Simulation summary

## Na4Be4AsP3 (I4mm), external pressure of 6 GPa
HSE06 results
computed electronic band gap: 2.2 eV

## CaCu2Al (P63/mmc)
r2SCAN+D3(BJ)-ATM results
mean atomic volume: 19 Å^3/atom

## Ca2Pt2Ga (C2/m)
r2SCAN results
mean atomic volume: 21 Å^3/atom

## BiInSb2S6 (Cm), external pressure of 8 GPa
PET-OMat-S+D3(BJ) (machine-learned potential) results
lowest q = 0 optical phonon frequency ν_opt (minus sign if imaginary): 46.94 cm-1

## Li3ScAs2 (P-3m1)
PET-MAD-S 1.6 (machine-learned potential) results
E_f: -1.1 eV/atom

## Te (Pm-3m), external pressure of 4.5 GPa
r2SCAN results
density of states N(E) averaged over approximately EF ± 0.2 eV: 0.507 states/eV per atom
⟨vF⟩: 16.78 10⁵ m/s
Drude plasma energy ħω_p averaged over directions: 11.24 eV
direction-averaged ρλ: 6.575 10⁻¹⁶ Ω m²

## HfSi2C3 (P3m1)
r2SCAN results
effective mass of electrons: 1.89 m0

## Hg4MgZnSe4Te2 (C222)
revPBE0 results
mixing enthalpy with respect to I-4m2 Hg2ZnSe2Te and I-4m2 Hg2MgSe2Te: -0.905 meV per atom

## Be3Zn2S3Se2 (R3m)
PBEsol results
remark: without LO-TO splitting
highest Γ-point phonon frequency: 602 cm-1

## RaNiBr6 (R-3m)
PET-MAD-S 1.6 (machine-learned potential) results
mean atomic volume: 31 Å^3/atom

## CaAg2Ge2 (I4/mmm)
LDA results
density of states N(E) averaged over approximately EF ± 0.2 eV: 0.301 states/eV per atom

## Mg2ZnCd3Se6 (P1)
PET-OMat-S (machine-learned potential) results
bulk modulus K: 45 GPa

## InAl4AsSb4 (R3m), ε_[11-20] = +1.5%, uniaxial
PBEsol results
lowest q = 0 optical phonon frequency ν_opt (minus sign if imaginary): 29.45 cm-1

## Ba2La2Ag2SeS5 (Cm)
PBEsol results
remark: without LO-TO splitting
highest Γ-point phonon frequency: 299 cm-1

## Th2N2ClF (R3m)
DD-RSH-CAM results
computed electronic band gap: 3.8 eV

## Fr2AgGaF6 (Fm-3m)
PET-MAD-S 1.6 (machine-learned potential) results
E_f: -2.7 eV/atom

## Rb2LiBi (Cmcm)
PBEsol results
effective mass of electrons: 0.10 m0

## LaIrAs (I4_1md)
PET-MAD-S 1.6 (machine-learned potential) results
mean atomic volume: 22 Å^3/atom

## MgZnSi2P4 (I-4)
PET-OMAD-S (machine-learned potential) results
polycrystalline shear modulus in the Voigt-Reuss-Hill approximation: 39.52 GPa
E_VRH: 102.1 GPa
elastic stiffness coefficient c11: 120.4 GPa
elastic stiffness coefficient c12: 62.41 GPa
elastic stiffness coefficient c13: 65.09 GPa
elastic stiffness coefficient c33: 110.5 GPa

## InPS3Se (P1), -3% uniaxial strain along [001]
HSE06 results
computed lowest direct band-gap energy E_dir: 3.312 eV

## IrCu2Al (I4/mmm)
HSE06 results
lowest q = 0 optical phonon frequency ν_opt (minus sign if imaginary): 135.0 cm-1

## Cd2PAt (I-42d)
PET-MAD-S 1.6+D3(BJ) (machine-learned potential) results
bulk modulus K: 36 GPa

## tetragonal Cu2CdGeSe4, -3.6% biaxial strain parallel to (001)
PET-OMAD-S (machine-learned potential) results
energy difference ΔE with respect to the unstrained lattice: 12.98 meV per atom
mean in-plane stress σ∥ (positive = tensile): -2.623 GPa

## In3AlP4 (I-42m)
r2SCAN+D3(BJ)-ATM results
computed lowest direct band-gap energy E_dir: 1.728 eV
observed: In3AlP4 (alloy, P63mc): band gap 2.05 eV (nanostructure, 300 K, cathodoluminescence)

## Sc2InAlN4 (C2/m)
r2SCAN results
mean atomic volume: 11 Å^3/atom

## Mg2ZnC3N6 (C2/m)
LDA results
remark: doubtful: it includes the strain energy of another functional's geometry
mixing enthalpy with respect to R-3m MgCN2 and R-3m ZnCN2: 1.412 meV per atom

## Ti2Co (I4/mmm), external pressure of 2 GPa
HISS results
density of states N(E) averaged over approximately EF ± 0.2 eV: 0.480 states/eV per atom
degree of spin polarisation around EF: 23.85 %
maximum spin magnetic moment on a single atom: 1.687 μB

## CGe2Si5 (I-42m)
r2SCAN results
mean atomic volume: 18 Å^3/atom

## TiRh5 (Cmmm)
PET-MAD-S 1.6 (machine-learned potential) results
lowest q = 0 optical phonon frequency ν_opt (minus sign if imaginary): 130.8 cm-1

## CaMg5Se6 (C2/m), -1% biaxial strain parallel to (100)
r2SCAN results
a: 6.831 Å
unit-cell edge length b: 11.67 Å
cell length c: 6.732 Å
mass density: 4.162 g cm⁻³
average nearest-neighbour interatomic distance: 2.699 Å
minimum first-shell coordination distance d_min of Ca: 2.858 Å

## Cu2ZnCl4 (I-42m)
r2SCAN results
mean atomic volume: 22 Å^3/atom

## PdSnSb (F-43m), in the unit cell of NiSnSb
BLYP results
density of states N(E) averaged over approximately EF ± 0.2 eV: 0.576 states/eV per atom
⟨vF⟩: 7.484 10⁵ m/s